formula & space group & system & method & remark & result & expt. \\
\hline
Ti2GaAl & Pmmm & (110) surface, 6.9 Å film & GGA-PBEsol & - & electron work function 4.36 eV & - \\
cesium platinum iodide & Fm-3m, No. 225 & iron-on-platinum substitution, 1 in 4 & r²SCAN & doubtful: the moment doesn't fit the electron count, so bands are partly filled on this k-mesh & net spin magnetisation per cell 5.498 Bohr magnetons; maximum spin magnetic moment on a single atom 3.825 Bohr magnetons & - \\
fcc palladium(111) & - & 6.7 Å film & GGA-PBEsol & - & electron work function 5.40 eV & work function = 5.55 eV ((111) face) \\
ordered Sn0.5Ge0.5 & P3m1, No. 156 & indium-on-tin substitution (site 2 of 3), 1 in 12 & optB88-vdW & - & density of states within about 0.4 eV of the Fermi energy 0.180 states/eV per atom & - \\
yttrium chloride & P63/m, No. 176 & - & GGA-PBE & - & formation energy per atom -2.31 eV/atom & YCl3 (C2/m): formation enthalpy = -1000 kJ/mol (single crystal, 298 K) \\
rutile zinc fluoride & - & - & LDA & - & volume per atom 11.1 A^3/atom & volume = 11.56 Å³/atom (diffraction) \\
HfSnZrTiS8 & P2/m, No. 10 & - & r²SCAN & doubtful: it includes the strain energy of another functional's geometry & excess enthalpy over a mechanical mixture of P2/m Hf2ZrTiS8 and P2/m Sn2ZrTiS8 -5.359 meV per atom & - \\
Zr2N2ClBr & R3m & - & SevenNet-l3i5+D3(BJ) (machine-learned potential) & - & volume per atom 18.0 A^3/atom & - \\
LaBeSbO & P4/nmm, No. 129 & neutral lanthanum-site vacancy, 32-atom cell, from the pure elements & SevenNet-0 (machine-learned potential) & - & ΔEf 6.18 eV & - \\
LaTiTaO6(11-20) & P312, No. 149 & 7.9 Å film & GGA-PBE & - & electron affinity (EA) 3.82 eV & - \\
monoclinic hafnium oxide(010) & P21/c, No. 14 & 10.4 Å film & GGA-PBE & - & surface energy per unit area 2.39 J m-2 & - \\
spinel CdIn2O4 & Fd-3m & neutral In vacancy, 28-atom cell, from the pure elements & MACE-MPA-0 (machine-learned potential) & - & ΔEf 8.06 eV & - \\
Ti3MoN2 & Imm2 & (100) surface, 8.3 Å film & GGA-PBE & - & surface energy per unit area 1.87 J m-2 & - \\
TiSn3O8 & Immm, No. 71 & - & GGA-PBE & - & a-axis lattice constant 6.354 Å; unit cell dimension b 6.757 Å; lattice constant c 6.768 Å & - \\
Na2NBr & P-6m2, No. 187 & oxygen-on-nitrogen substitution, 1 in 8 & r²SCAN & - & a-axis lattice constant 3.970 Å; lattice constant c 11.88 Å; ⟨dNN⟩ at the dopant site 1.654 Å; atomic volume change ΔΩ/Ω0 -0.690 % & - \\
2H-MoSe2 & P63/mmc & W substituting for Mo, 1 in 8 & HSE06@PBE & - & calculated widest band gap in the vicinity of the Fermi level 1.280 eV; calculated E_LUMO − E_HOMO 1.280 eV & undoped MoSe2 (2H, P63/mmc): band gap = 1.1 eV (indirect, bulk) \\
MnFe2Si & Fm-3m & - & GGA-PBEsol & - & spin polarisation of the electronic states near the Fermi level 84.13 %; maximum spin magnetic moment on a single atom 2.429 Bohr magnetons & - \\
Mo3InTe3(0001) & P63/m, No. 176 & 9.2 Å film & HSEsol & - & calculated direct gap Eg,dir 0.452 eV & - \\
zinc-blende indium bismuthide(110) & - & 4.8 Å film & GGA-PBE & - & average nearest-neighbor distance 2.929 Å; z_max − z_min of the slab's atomic positions 3.111 Å; min. internuclear distance 2.929 Å & - \\
TaMoTe4 & P-6m2, No. 187 & neutral tantalum on the molybdenum site, 24-atom cell, from the pure elements & PET-OMat-S (machine-learned potential) & doubtful: it includes the strain energy of another functional's geometry & ΔEf -0.30 eV & - \\
HfSeTe & - & sheet & HSE & doubtful & electron affinity (EA) 4.61 eV & - \\
stishovite (silica) & P42/mnm, No. 136 & (110) surface, 11.9 Å film & GGA-PBEsol & - & valence band maximum below the vacuum level 7.99 eV & SiO2 (amorphous): ionisation energy = 9.4 eV \\
Zr3CN2 & P-3m1, No. 164 & neutral zirconium-site vacancy (next to 3 C and 3 N), 24-atom cell, from the pure elements & PET-OMat-S (machine-learned potential) & - & ΔEf 5.06 eV & - \\
AgPdAl2 & Fm-3m & (110) surface, 11.1 Å film & r²SCAN & - & density of states within about 0.2 eV of the Fermi energy 0.267 states/eV per atom & - \\